DFT results

According to DFT (r2SCAN), tetragonal KSr2Ni2Ir4Ge2Si2As2 (I4/mmm, no. 139) has a cell volume per atom of 19 Å³/atom.
According to r2SCAN+rVV10, monoclinic Pd3PtAs8 (P21/c, no. 14) has a cell volume per atom of 18 Å³/atom.
At the hybrid DFT (HSE06) level, triclinic Mo7Si16AsO48 (P1, no. 1) shows a cell volume per atom of 12 Å³/atom.
At the DFT (r2SCAN) level, tetragonal AgCuAl2Se4 (I-42m, no. 121) shows a cell volume per atom of 23 Å³/atom.
According to DFT (r2SCAN), cubic Rb2TlAsO3 (P213, no. 198) has a cell volume per atom of 22 Å³/atom.
According to DFT (r2SCAN), monoclinic Sr2LaTaO6 (Pc, no. 7) has a cell volume per atom of 15 Å³/atom.
At the hybrid DFT (HSE06) level, orthorhombic KCuZrSe3 (Cmcm, no. 63) shows a cell volume per atom of 25 Å³/atom.
According to DFT (r2SCAN), monoclinic Li8Th3ZrTe12 (P2, no. 3) has a cell volume per atom of 31 Å³/atom.
According to OFR2, triclinic Ni3OsAs4Se4 (P1, no. 1) has a cell volume per atom of 17 Å³/atom.
According to DFT (r2SCAN), monoclinic Ta6Nb2C5As4 (P2/m, no. 10) (NM calculation) has a cell volume per atom of 14 Å³/atom.
At the r2SCAN+rVV10 level, orthorhombic Bi3SbS6 (Pmc21, no. 26) shows a cell volume per atom of 25 Å³/atom.
According to HSEsol, La2Sm2CdZnPdPtO12 (P-1) has a cell volume per atom of 12 Å³/atom.
According to HSE06+D3, trigonal ZnCl2 (P-3m1, no. 164) has a cell volume per atom of 21 Å³/atom. In the lab, ZnCl2 (P21/c) shows a volume of 25.33 Å³/atom (diffraction).
According to r2SCANh, tetragonal Cu15IrB16S32 (P-4, no. 81) has a cell volume per atom of 14 Å³/atom.
According to DFT (r2SCAN), breyite (CaSiO3) (P-1, no. 2) has a cell volume per atom of 13 Å³/atom. Measurements on it find a volume of 12.18 Å³/atom (diffraction).
According to DFT (r2SCAN), triclinic Eu2B2O5 (P-1, no. 2) has a cell volume per atom of 14 Å³/atom.